DFT results

ordered Ti$_{0.5}$Hf$_{0.5}$N (space group R$\bar{3}$m), at a pressure of 4 GPa by r2SCAN meta-GGA -> DOS within ~0.2 eV of E$_F$ 0.382 states/eV per atom, avg. Fermi velocity v$_F$ 6.588 10⁵ m/s
Ba2LuRuO6 (space group P4/mmm), on the lattice of Sr2LuRuO6 by r2SCAN meta-GGA -> DOS within ~0.2 eV of E$_F$ 0.210 states/eV per atom, largest local magnetic moment (spin contribution) 1.880 μ_B; vs measured: Ba2LuRuO6 (Fm-3m): ordered moment = 2.43 μB (for Ru, with the magnetic form factor of Zr⁺, at 5 K, by neutron diffraction, on a powder)
LaPdP (space group P6$_3$/mmc) by vdW-DF3-opt2 -> DOS within ~0.2 eV of E$_F$ 0.316 states/eV per atom, shear modulus (VRH average) 47.46 GPa, Hill Young's modulus E$_H$ 124.3 GPa, c$_{11}$ 198.1 GPa, c$_{12}$ 92.26 GPa, c$_{13}$ 71.63 GPa
Np (space group P4/nmm), +3% (001) biaxial strain, out-of-plane dimension fixed by DFT (PBEsol) -> DOS within ~0.2 eV of E$_F$ 2.603 states/eV per atom, E(ε) − E(0) 57.58 meV per atom, mean in-plane stress σ$_∥$ (positive = tensile) 15.53 GPa
PtCu$_6$ (space group R$\bar{3}$) by PBEsol+SOC -> DOS within ~0.2 eV of E$_F$ 0.319 states/eV per atom
Co$_4$Ga$_3$Sn (space group P4/mmm), -1.5% strain applied along the [100] axis by MS2 -> DOS within ~0.2 eV of E$_F$ 0.428 states/eV per atom
Ru$_3$Al$_2$Si (space group Cmmm), biaxially strained by +3% in the (100) plane by DFT (PBEsol) -> DOS within ~0.2 eV of E$_F$ 0.615 states/eV per atom, E(ε) − E(0) 28.94 meV per atom, mean in-plane stress σ$_∥$ (positive = tensile) 11.67 GPa
PrPtPdIn (space group P6$_3$mc) by DFT-LDA -> DOS within ~0.2 eV of E$_F$ 3.389 states/eV per atom, spin polarization ratio near the Fermi energy 83.30 %, largest local magnetic moment (spin contribution) 1.943 μ_B
ordered Hf$_{0.5}$Zr$_{0.5}$Ag$_2$ (space group Immm) by DFT-LDA -> DOS within ~0.2 eV of E$_F$ 0.657 states/eV per atom
Ca$_2$YS$_3$ (space group P$\bar{3}$m1) by r2SCAN+D3(BJ)-ATM -> DOS within ~0.2 eV of E$_F$ 0.216 states/eV per atom
Sr$_2$InBi$_5$ (space group I4/mmm), in the unit cell of Ca$_2$InBi$_5$ by HSE06 hybrid DFT -> DOS within ~0.2 eV of E$_F$ 0.485 states/eV per atom
Mo$_3$Rh$_4$Co (space group Cmm2) by r2SCAN meta-GGA -> DOS within ~0.2 eV of E$_F$ 1.031 states/eV per atom, shear modulus (VRH average) 106.2 GPa, Hill Young's modulus E$_H$ 281.8 GPa, polycrystalline Poisson's ratio ν (Hill average) 0.327, polycrystalline longitudinal sound velocity 6.065 km/s, v$_t$ (polycrystal) 3.075 km/s
Mg$_5$NiIn (space group P4/mmm), +1.5% (001) biaxial strain, out-of-plane dimension fixed by r2SCAN meta-GGA -> DOS within ~0.2 eV of E$_F$ 0.385 states/eV per atom, E(ε) − E(0) 3.034 meV per atom, mean in-plane stress σ$_∥$ (positive = tensile) 1.637 GPa
RuCoNi$_2$ (space group Imm2), uniaxially strained by +1.5% along [001], zero transverse strain by DFT (PBEsol) -> DOS within ~0.2 eV of E$_F$ 1.462 states/eV per atom, avg. Fermi velocity v$_F$ 2.217 10⁵ m/s, spin polarization ratio near the Fermi energy -14.76 %, largest local magnetic moment (spin contribution) 1.573 μ_B, E(ε) − E(0) 2.559 meV per atom, axial stress under uniaxial loading (tensile positive) 5.547 GPa
Ta8In (space group I4/mmm) by DFT (PBEsol) -> DOS within ~0.2 eV of E$_F$ 1.003 states/eV per atom
A15 V3Ga (space group Pm-3n), no spin by DFT-LDA -> DOS within ~0.2 eV of E$_F$ 1.850 states/eV per atom, relative energy vs. FM start 0.00 meV per V atom